Simulation summary

[DFT (PBEsol)] Zn2CdS2Se [I-4m2, No. 119] (remark: without LO-TO splitting): top zone-centre optical mode = 307 cm-1
[DFT (PBE)] AlB2N2P [I-4m2, No. 119]: harmonic mean of the directional hole effective masses = 0.383 m_e
[DFT (PBEsol)] Hf-Pd-Pb compound HfPdPb [F-43m, No. 216]: Hill shear modulus = 53.45 GPa, Young's modulus (Voigt–Reuss–Hill average) = 140.6 GPa, second-order elastic constant C11 = 185.5 GPa, second-order elastic constant C12 = 96.96 GPa, second-order elastic constant C44 = 60.64 GPa
[DFT (PBEsol)] Na3YLu2S6 [C2/m]: ε_s = 13.3
[PET-OMAD-S (machine-learned potential)] Na4H3I [Pm-3m, No. 221]: E_form = -0.30 eV/atom
[RPBE] InAl2As2Sb [I-4m2]: harmonic mean of the directional hole effective masses = 0.111 m_e
[DFT (PBEsol)] InAlP2 [R-3m]: N(E) within ~0.2 eV of E_F = 0.472 states/eV per atom, avg. Fermi velocity v_F = 5.792 10⁵ m/s, direction-averaged Drude plasma frequency = 5.480 eV, bare in-plane plasma frequency ω_p,ab = 5.113 eV, intraband plasma energy for polarisation parallel to the c axis = 6.147 eV, direction-averaged ρλ = 11.82 10⁻¹⁶ Ω m²
[DFT (PBEsol)] ordered ZnS0.5Te0.5 [R3m, No. 160], (0001) biaxial strain, ε = +0.75%: second-order elastic constant C33 = 112.2 GPa, second-order elastic constant C44 = 23.73 GPa, E_strained − E_unstrained = 0.577 meV per atom, average in-plane stress (tensile positive) = 0.864 GPa, ν (Hill average) = 0.297, longitudinal sound velocity v_l (polycrystalline) = 4.304 km/s
[DFT (PBE)] Na-Ag compound NaAg2 [Fd-3m, No. 227], (001) biaxial strain, ε = +1%: N(E) within ~0.2 eV of E_F = 0.273 states/eV per atom, E_strained − E_unstrained = 0.913 meV per atom, average in-plane stress (tensile positive) = 0.648 GPa
[PET-OMAD-S (machine-learned potential)] Li4SO [P4/mmm, No. 123]: volume per atom = 11.4 Å^3/atom
[DFT-LDA] B2 GaRh: volume per atom = 13.2 Å^3/atom; vs measured: volume = 13.55 Å³/atom (diffraction)
[r2SCAN meta-GGA] zirconium tantalum silicide (ZrTaSi) [Ima2, No. 46]: volume per atom = 17.5 Å^3/atom
[MS2] half-Heusler SnNiTi: harmonic mean of the directional hole effective masses = 0.874 m_e
[DFT (PBEsol)] defect chalcopyrite Al2CdS4 [I-4, No. 82]: E_form = -0.97 eV/atom
[DFT (PBE)] indium aluminum oxide (InAlO3) [R3m, No. 160], (0001) biaxial strain, ε = -1.2%: volume per atom = 11.1 Å^3/atom
[GFN1-xTB (tight binding)] beta-Sn [I41/amd, No. 141], (001) biaxial strain, ε = +2.4%: softest optical mode frequency at q = 0 (negative if unstable) = -53.69 cm-1